DFT results

Task: estimate the r2SCAN+rVV10 result for GaAlSb2 [I-42d].
Answer: density 4.90 g/cm^3, signed distance to the hull of all other phases (positive above) 3 meV per atom and crystal binding energy relative to isolated atoms 3.31 eV per atom

Task: estimate the r2SCAN+rVV10 result for the (101) surface plane of HfCu [P4/nmm].
Answer: surface energy γ 2.42 J m-2

Q: What does hybrid DFT (HSE06) give for BiO₂ [C2/c]?
A: The formation energy per atom is -0.90 eV per atom.

Task: estimate the DFT-PBEsol result for MnFe6Ga6 [Immm].
Answer: formation energy per atom -0.15 eV per atom

Task: estimate the r2SCAN+U result for FeF₃ [Fd3̄m].
Answer: compression modulus 59 GPa
In the lab, FeF3 (R-3c) shows a bulk modulus of 12 GPa (powder, high-pressure energy-dispersive X-ray diffraction).

Q: What does DFT (r2SCAN) give for In₅As₃S₃ [Pmm2] (temperature: 300)?
A: The directionally averaged lattice thermal conductivity κl at room temperature for a monoisotopic composition (Peierls–Boltzmann equation, r2SCAN) is 5.27 W/m-K, the four-phonon contribution to the total scattering rate of heat-carrying phonons at room temperature (BTE, r2SCAN) is 26.9 % and the phonon MFP at 50% of cumulative κL at room temperature from the Boltzmann transport equation with r2SCAN is 115.9 nm.

Q: What does Meep, on r2SCAN give for Li₅Cu₂Ni₃O₁₀ [P1̄] (gap: own, wavelength: 248, period: 100, width: 30, height: 150)?
A: The extinction ratio of the wire-grid polariser at a wavelength of 248 nm is 11.2 dB and the wire-grid polarizer transmittance at 248 nm is 37 %.

Q: What does Meep, on r2SCAN give for HfS [P4/nmm]?
A: The extinction ratio of the wire-grid polariser at a wavelength of 365 nm is 23.4 dB and the wire-grid polarizer transmittance at 365 nm is 65 %.

Q: What does hybrid DFT (HSE06) give for ordoñezite (ZnSb₂O₆)?
A: The a-axis lattice thermal conductivity at room temperature (BTE, HSE06) is 19.73 W/m-K, the κph,b (300 K, HSE06 BTE) is 19.73 W/m-K, the HSE06 lattice thermal conductivity κ_lat in the c direction at room temperature from the phonon Boltzmann equation is 19.91 W/m-K, the phonon MFP at 50% of cumulative κL at room temperature from the HSE06 Boltzmann transport equation is 71.5 nm, the average isotopically pure lattice thermal conductivity at room temperature (BTE, HSE06) is 20.31 W/m-K and the four-phonon scattering fraction for heat-carrying phonons at room temperature (BTE, HSE06) is 5.8 %.

Q: What does DFT (r2SCAN) give for LiBa₃N [C2/m]?
A: The atomic volume is 40.1 Å^3/atom.

Task: estimate the r2SCAN with independent particles and HSE06's gap result for CaAl2Si2-type BaMg₂As₂ [P3̄m1].
Answer: polarization anisotropy of the absorption onset 0.04 eV, high-frequency dielectric constant ε∞ in the independent-particle approximation 7.92, photovoltaic efficiency limit for an absorber thickness of 500 nm 12.5 % and α at λ = 589 nm 0.00 per μm

Q: What does DFT (r2SCAN) give for ilmenite NaBiO3 [R-3]?
A: The calculated minimum direct band gap is 1.86 eV.

Q: What does DFT-PBEsol give for Mg₄Te₃S [Pmm2] (temperature: 300)?
A: The largest principal value of the PBEsol BTE lattice thermal conductivity tensor at room temperature is 6.65 W/m-K, the average κL at room temperature without isotope scattering (PBEsol, phonon BTE) is 5.70 W/m-K, the 4ph share of the total scattering rate of heat-carrying phonons in a PBEsol phonon BTE calculation at room temperature is 16.9 %, the Λ50 (PBEsol phonon BTE, 300 K) is 76.9 nm, the phonon thermal conductivity in the a direction at room temperature from the BTE with PBEsol force constants is 6.65 W/m-K and the b-axis lattice thermal conductivity κ_lat at room temperature (PBEsol, phonon BTE) is 5.04 W/m-K.

Q: What does r2SCAN+rVV10 give for Ca₂HfN₂ [P3̄m1]?
A: The atomic volume is 16.8 Å^3/atom.

Task: estimate the r2SCAN+rVV10 result for the (101̄0) surface plane of RbAlF₄ [P6̄2m].
Answer: ionisation energy 7.68 eV

Task: estimate the DFT (r2SCAN) result for HfNF [P2₁/c].
Answer: BTE-calculated LTC along the a axis at room temperature using r2SCAN 3.61 W/m-K, b-axis κl at room temperature obtained by solving the BTE with the r²SCAN functional 6.52 W/m-K, κL along c at room temperature (r2SCAN-BTE) 8.15 W/m-K, phonon MFP at 50% of cumulative κL at room temperature from the Boltzmann transport equation with r2SCAN 8.0 nm, directionally averaged lattice thermal conductivity κl at room temperature for a monoisotopic composition (Peierls–Boltzmann equation, r2SCAN) 6.14 W/m-K and four-phonon contribution to the total scattering rate of heat-carrying phonons at room temperature (BTE, r2SCAN) 8.5 %

Task: estimate the DFT (r2SCAN) result for the (10-10) surface of MgAg3In3 [R-3].
Answer: electron work function 4.18 eV

Task: estimate the r2SCAN, for the best-conducting or the mean polarisation result for Mn₆RhPt [P4/mmm] (remark: above a zero of ε1 at 0.66 eV that is too damped to count).
Answer: lowest plasmon resonance energy (max-conductivity or avg. polarization) 10.86 eV

Task: estimate the DFT (r2SCAN) result for CuGa₅Se₈ [P4̄2m].
Answer: BTE-calculated LTC along the a axis at room temperature using r2SCAN 7.32 W/m-K, b-axis κl at room temperature obtained by solving the BTE with the r²SCAN functional 7.32 W/m-K, κL along c at room temperature (r2SCAN-BTE) 4.75 W/m-K, phonon MFP at 50% of cumulative κL at room temperature from the Boltzmann transport equation with r2SCAN 97.2 nm, directionally averaged lattice thermal conductivity κl at room temperature for a monoisotopic composition (Peierls–Boltzmann equation, r2SCAN) 6.60 W/m-K and four-phonon contribution to the total scattering rate of heat-carrying phonons at room temperature (BTE, r2SCAN) 10.0 %

Task: estimate the at 0 K, r2SCAN+rVV10 result for Al2CS [I-42d].
Answer: maximum rij^S 0.82 pm/V, max. n³r^S 12.2 pm/V and constant-strain n³r normalised by the permittivity along the field for the most favourable direction 1.27 pm/V

Q: What does Boltzmann equation in the hybrid HSE06, with Fe's mass set to 30 give for ZnCoFe4O8 [F-43m] (temperature: 300, mass of: Fe, mass: 30.0) (remark: without scattering by spins)?
A: The orientationally averaged κph at room temperature from the BTE with HSE06 force constants and an artificial mass for one element is 20.51 W/m-K, the lattice thermal conductivity along the most conductive direction at room temperature from the Boltzmann transport equation (HSE06, atomic mass of one element changed) is 20.51 W/m-K, the smallest principal value of the HSE06 BTE lattice thermal conductivity tensor at room temperature with the mass of one element artificially altered is 20.51 W/m-K, the κL,max/κL,min at room temperature (HSE06 phonon BTE, mass of one element altered) is 1.00, the average κL without isotope scattering at room temperature (HSE06 BTE, one element's mass modified) is 20.76 W/m-K and the HSE06 phonon BTE thermal conductivity in the a direction at room temperature with a modified mass for one atomic species is 20.51 W/m-K.

Q: What does DFT (r2SCAN) give for the (105) surface plane of La₃Rh₄P₄ [Immm]?
A: The surface energy γ is 1.06 J m-2.

Q: What does DFT (r2SCAN) give for BaSr₂OsO₆(O₂) [P2/m]?
A: The lattice thermal conductivity along the most conductive direction at room temperature (BTE, r2SCAN) is 3.48 W/m-K.

Task: estimate the r2SCAN+rVV10 result for Hg₂SeS [P4̄m2].
Answer: formation energy per atom -0.21 eV per atom